DFT results

Task: estimate the GGA-PBEsol result for the (11-20) facet of AgIn in P3m1, No. 156 (9.4 Å slab) (remark: doubtful).
Answer: electronic density of states near the Fermi level (within about 0.2 eV) 0.316 states/eV per atom

Task: estimate the r2SCAN+rVV10+SOC result for In(W) (site 1 of 3) in W3MoSe7Te in Cm, No. 8 (on 1 of 6 sublattice sites) (remark: doubtful: it includes the strain energy of another functional's geometry).
Answer: substitutional energy 3.57 eV

Task: estimate the GGA-PBE result for CuNiRh4S8 in F-43m, No. 216.
Answer: ρ 5.582 g/cm^3, mean NN distance 2.282 Å, lattice parameter a 9.797 Å, average distance from Cu to its 4 nearest neighbors 2.275 Å and average distance from Ni to its 4 nearest neighbors 2.221 Å

Task: estimate the GGA-PBE result for the (11-20) surface of MgZnO2 in R-3m (7.5 Å film).
Answer: EA 3.41 eV

Task: estimate the LDA result for Va(Hf)^0 in SnHfO4 in Cmmm, No. 65 (24 atoms per supercell) (remark: doubtful: the moment doesn't fit the electron count, so bands are partly filled on this k-mesh).
Answer: calculated maximum gap around the Fermi energy 2.370 eV and calculated energy separation between the highest filled and lowest empty states 0.000 eV

Task: estimate the HSE06@PBE result for NaSi2N3 in Cmc2_1, No. 36.
Answer: calculated maximum gap around the Fermi energy 5.783 eV and calculated energy separation between the highest filled and lowest empty states 5.783 eV

Q: What does rev-vdW-DF2 give for Sb(i)^0 in BiSbSeTe2 in P-1, No. 2 (30-atom supercell, referenced to the pure elements)?
A: The defect formation enthalpy ΔH_f is 2.02 eV.

Q: What does GGA-PBEsol give for Ga(Ge) in GeSi5 in C2/m, No. 12 (on 1 of 6 sublattice sites)?
A: The calculated energy separation between the highest filled and lowest empty states is 0.000 eV.

Task: estimate the r²SCAN result for P(C) in monoclinic calcium carbide-II (on 1 of 16 sublattice sites).
Answer: substitutional energy 1.24 eV

Q: What does SevenNet-0 (machine-learned potential) give for Ta2NbVN4 in Amm2?
A: The cell volume per atom is 10.6 Å³ per atom.

Q: What does GGA-PBEsol give for cubic BaSnO3 in Pm-3m?
A: The longitudinal sound velocity v_l (polycrystalline) is 6.234 km s⁻¹, the transverse wave speed c_T in a polycrystalline solid is 3.678 km s⁻¹ and the elastic Debye temperature θ_D is 502.6 K.
In the lab, it shows a longitudinal speed of sound of 6.373 km/s (polycrystal, 95% dense, ultrasonic pulse-echo), a transverse speed of sound of 3.81 km/s (at 95% of the theoretical density, at room temperature, by ultrasonic pulse-echo, on a sintered polycrystal) and a Debye temperature of 497 K (single crystal, calorimetric, flux-grown, undoped).

Q: What does GGA-PBEsol give for an ultrathin sheet of W12PS11Se12?
A: The max. atomic spin moment m_s is 0.132 Bohr magnetons.

Q: What does rev-vdW-DF2 give for Re(Mo) in TiMoS4 in P-6m2, No. 187 (on 1 of 4 sublattice sites)?
A: The electronic density of states near the Fermi level (within about 0.4 eV) is 0.244 states/eV per atom.

Q: What does GGA-PBEsol give for a (001)-oriented film of hafnium digermanide (film thickness ~9 Å)?
A: The electronic density of states near the Fermi level (within about 0.2 eV) is 0.352 states/eV per atom.

Q: What does RPBE give for the (11-20) surface of CSi3 in P3m1 (5.1 Å film)?
A: The E_vac − E_F is 5.06 eV.

Task: estimate the GGA-PBEsol result for the (110) surface of BeSnP2 in I-42d (5.7 Å film).
Answer: mean NN distance 2.218 Å, film thickness t from the outermost nuclear positions 4.393 Å and closest atom–atom distance 2.112 Å

Task: estimate the r²SCAN result for HfZrCN in P3m1, No. 156.
Answer: lattice parameter a 3.205 Å and cell length c 5.530 Å

Task: estimate the AM05 result for RbCdBr3 in Pm-3m.
Answer: highest Γ-point phonon frequency of the simulation cell 176.7 1/cm

Task: estimate the r²SCAN result for the (110) surface of Nb2Cr2CN in P4mm (8.6 Å film).
Answer: E_vac − E_F 4.14 eV

Q: What does LDA give for Va(Hf)^0 in Ti2HfCN2 in P3m1, No. 156 (24-atom supercell, referenced to the pure elements) (remark: doubtful: it includes the strain energy of another functional's geometry)?
A: The defect formation enthalpy ΔH_f is 6.18 eV.

Task: estimate the GGA-PBEsol result for RbWN2F in P4/mmm, No. 123.
Answer: C33 217.3 GPa, C44 83.59 GPa and polycrystalline Poisson's ratio ν (Hill average) 0.233

Task: estimate the r²SCAN result for a neutral Fe vacancy in FeCoSi4 in R-3m (24-atom cell).
Answer: electronic density of states near the Fermi level (within about 0.4 eV) 0.447 states/eV per atom

Q: What does r²SCAN give for an ultrathin sheet of hafnium ditelluride in P-3m1, No. 164 (layer count 2)?
A: The E_vac − E_F is 4.82 eV.

Task: estimate the GFN1-xTB (tight binding) result for SnSiGe2 in Pmm2, No. 25.
Answer: cell volume per atom 25.5 Å³ per atom